Computed values

With r²SCAN, we obtain for a (100) slab of C₄ScTa₄ (space group I4/m) a specific surface energy of 2.51 J/m2.

Calculations on Ga₂O₄Sn (space group Ama2) with r²SCAN yield a modulus of elasticity in shear of 24 GPa and a Young's modulus E of 64 GPa.

With HSE06, we obtain for LSO (Lu₂O₅Si) a theoretical lowest direct bandgap of 6.25 eV and a bandgap calculated with spin–orbit coupling (SOC) of 6.24 eV. When it is measured, the optical gap is 6.6 eV (8 K).

With GGA-PBEsol, we obtain for BaCu₉Ge₄ (space group I4/mcm) an atomic volume of 14.4 Å³/atom. When it is measured, the volume is 14.91 Å³/atom (diffraction).

With GGA-PBEsol, we obtain for a (111) slab of B₂Ir₅Sc₂Ti (space group P4/mbm) a specific surface energy of 2.68 J/m2.

With r²SCAN, we obtain for zircon-type LuVO4 (space group I41/amd) a formation enthalpy of -3.25 eV per atom.

With r²SCAN, we obtain for CoO₅RuSr (space group C2/c) a largest atomic magnetic moment of 2.57 μ_B and a magnetization of 0.11 T.

Calculations on TaNb2Ru3 (space group Pmma) with r²SCAN yield a mass density of 11.74 g/cm^3, an energy above the convex hull of competing phases of 5 meV per atom, an E_coh per atom of 6.97 eV per atom and a density of states at the Fermi energy of 0.34 per eV per atom.

Calculations on LiMo6S8 (space group R-3) with r²SCAN yield a B_0 of 71 GPa.

With RPBE, we obtain for a (201̄) slab of IrLa₂Zn₃ (space group Cm) an energy of carbon adsorption with the revised Perdew–Burke–Ernzerhof (RPBE) functional of 2.18 eV.

Calculations on AgAsCu₂Te₄ (space group I4̄) with r2SCAN+rVV10 yield a mass density of 6.16 g/cm^3, an energy above the convex hull of competing phases of 51 meV per atom, an E_coh per atom of 3.07 eV per atom and a density of states at the Fermi energy of 0.35 per eV per atom.

Calculations on a (001) slab of Ga₂SbTe₃ (space group Immm) with RPBE yield a work function φ of 4.43 eV.

Calculations on the (001) surface of PbTi2O6 (space group C2/m) with r2SCAN+rVV10 yield a specific surface energy of 1.23 J/m2.

With r²SCAN, we obtain for CdO₃Zn₂ (space group Cmc2₁) a formation enthalpy of -1.48 eV per atom.

With HSE06, we obtain for B₃Si (space group Imma) a theoretical lowest direct bandgap of 2.20 eV. In experiments on B3Si (Imma), the band gap is 2.0 eV (diffuse reflectance).

With r²SCAN, we obtain for a (112) slab of Pd₅SiSn (space group P4/mmm) (remark: on (112), with the saddle 0.77 eV below the gas) an E_a(H₂S(g) dissociative adsorption, r2SCAN) of 0.00 eV.

With r²SCAN, we obtain for CoPd₂ (space group Immm) (remark: 70% if the elements aren't told apart) a relative area of the most exposed facet family in the Wulff construction of 40 %.

With r²SCAN, we obtain for HfS₄Sr₂ (space group Pbca) a donor level depth E_C − E_D (hydrogenic model) of 31.1 meV, an orbit radius of a donor electron in the hydrogenic model of 11.3 Å and a static permittivity ε_s in the screened Coulomb potential of a point charge of 20.1.

With r²SCAN, we obtain for As₃Ca₂Pd₄ (space group I4̄m2) an atomic volume of 19.7 Å³/atom.

With r²SCAN, we obtain for a (0001) slab of C14 Laves phase BaMg₂ a work function φ of 2.23 eV.

Calculations on CuSi (space group Immm) with GGA-PBEsol yield a mass density of 5.56 g/cm^3, an energy above the convex hull of competing phases of 78 meV per atom and a density of states at the Fermi energy of 0.25 per eV per atom.

With HSE06, we obtain for BCl₂KO₃Zn₂ (space group R32) a formation enthalpy of -1.97 eV per atom.

With HSE06, we obtain for Ag₂GeMgTe₄ (space group I4̄2m) a theoretical lowest direct bandgap of 0.77 eV.

With RPBE, we obtain for a (112̄0) slab of BaNi₃Si₂ (space group P6₃/mmc) a RPBE adsorption energy of CO of -1.73 eV.